Simulation summary

Compound; Symmetry; Case; measured; Theory; Remark; Result
ThTe3; P21/m; sheet, 2 layers; -; DFT (LDA); -; electron affinity 5.1 eV
ZnBi; Pbca; (001) surface, 12.7 Å film; -; DFT (PBE); -; density of states within about 0.2 eV of the Fermi level 0.172 states/eV per atom
NbSiC2; P63mc; neutral V_Si, 32-atom cell, from the pure elements; -; PET-OMat-S (machine-learned potential); -; formation energy 4.2 eV
ordered NbAs0.5P0.5; Pc; (0 1 0) facet, 14.5 Å film; -; DFT (PBE); -; electron affinity 4.0 eV
In2PN; P-4m2; -; -; DFT (PBEsol); -; "density 5.694 g/cm³; mean distance to the nearest neighbour 2.294 Å; mean distance from P to its 4 nearest neighbours 2.487 Å; mean distance from N to its 4 nearest neighbours 2.230 Å"
barium aluminum phosphide (BaAl2P2); P63/mmc; (11-20) facet, 7.9 Å film; -; BLYP; -; electron affinity 1.9 eV
Sn3GeSSe7; Pm; two-dimensional crystal, 1 layer; -; DFT (LDA); -; electron affinity 5.7 eV
scandium yttrium gallium nitride (Sc6YGaN8); P-1; -; -; LAK; doubtful: it includes the strain energy of another functional's geometry; energy of mixing from Sc3YN4 and Sc3GaN4 in the C2/m structure 21.68 meV/atom
AgLiS; Cmcm; -; -; DFT (PBE); -; calculated band gap 1.6 eV
aluminum copper indium oxide (AlCu2InO4); P-3m1; (11-20) facet, 4.7 Å film; -; DFT (r2SCAN); -; surface energy 1.1 J/m2
Pd2GeSi; Pmc21; -; -; DFT (r2SCAN); doubtful: it includes the strain energy of another functional's geometry; formation energy -0.5 eV/atom
magnesium ruthenium carbide (Mg3RuC4); Immm; (1 0 0) facet, 8.5 Å film; -; PET-OMat-S (machine-learned potential); -; surface energy 1.1 J/m2
gallium antimonide; I-4m2; (1 0 0) facet, 13.6 Å film; -; PET-OMat-S (machine-learned potential); -; surface energy 0.2 J/m2
intermetallic Ni2AuSn; Cmcm; -; -; DFT (PBEsol); -; "lattice constant a 6.066 Å; lattice constant b 8.781 Å; lattice constant c 4.280 Å; density 12.62 g/cm³; mean distance to the nearest neighbour 2.588 Å; shortest distance between two atoms 2.581 Å"
zirconium beryllium silicide (ZrBeSi); P63/mmc; neutral V_Si, 24-atom cell, from the pure elements; -; DFT (PBE); doubtful: it includes the strain energy of another functional's geometry; formation energy 3.5 eV
ThTe2I2; C2/m; two-dimensional crystal, 1 layer; -; DFT (PBEsol); -; ionization potential 5.5 eV
lithium gallium telluride; P-4m2; -; LiGaTe2 (chalcopyrite, I-42d): band gap = 2.31 eV; GW (G0W0 from PBE); -; calculated band gap 1.5 eV
Sb2SSeI2; P21/m; neutral Se_S, 24-atom cell; -; HSE06@PBE; -; "calculated widest gap near the Fermi level 1.981 eV; calculated gap between filled and empty levels 1.981 eV"
ordered Si1.5Ge0.5C; P21; -; -; DFT (PBEsol); -; mean distance from C to its 4 nearest neighbours 1.960 Å
ordered Zr0.25Ti0.75N; Pm-3m; neutral V_Ti, 32-atom cell; -; DFT (r2SCAN); -; "mean outward shift of the defect site's first shell of neighbours 0.097 Å; largest shift of a host atom 0.115 Å"
ordered AlTe0.5Se0.5; -; Sb_Se in a sheet, 1 in 9; -; WC; doubtful; electron affinity 4.7 eV
SnGe7; P-43m; neutral Sn vacancy, 32-atom cell, Ge-rich; -; DFT (r2SCAN); doubtful: it includes the strain energy of another functional's geometry; formation energy 3.6 eV
Ca4AsSbO; I4mm; (100) surface, 9.1 Å film; -; DFT (PBEsol); -; calculated smallest direct gap 0.345 eV
ordered ZnTe0.25S0.75; P-43m; -; -; DFT (r2SCAN); -; volume 22 Å³/atom
A-type lanthana; -; -; La2O3 (C-form, Ia-3): optical gap = 5.6 eV (film, onset of strong absorption, UV absorption edge); WC; -; calculated smallest direct gap 3.882 eV
WSiC2; P63mc; -; -; DFT (PBEsol); -; density of states within about 0.4 eV of the Fermi level 0.452 states/eV per atom
ruthenium; Fm-3m; -; Ru (P63/mmc): volume = 13.55 Å³/atom (diffraction); DFT (PBE); -; volume 14 Å³/atom
intermetallic CoFe; Amm2; (0 1 0) facet, 4.0 Å film; -; DFT (PBE); -; "mean distance to the nearest neighbour 2.374 Å; distance between the film's outermost nuclei 2.160 Å; shortest distance between two atoms 2.326 Å"
sodium antimonite; C2/c; -; -; DFT (LDA); doubtful: it includes the strain energy of another functional's geometry; formation energy -1.7 eV/atom
SnSiGe2; Pmn21; neutral Ge-on-Si antisite, 32-atom cell; -; DFT (r2SCAN); -; density of states within about 0.4 eV of the Fermi level 0.027 states/eV per atom
TiNb3Mo2C3; P3m1; V substituting for Ti, 1 in 4; -; DFT (PBE); -; density of states within about 0.4 eV of the Fermi level 0.516 states/eV per atom
lead beryllium magnesium sulfide (Pb2Be2MgS5); C2/m; (1 0 0) facet, 12.9 Å film; -; DFT (PBE); -; "mean distance to the nearest neighbour 2.291 Å; distance between the film's outermost nuclei 11.18 Å; shortest distance between two atoms 1.982 Å"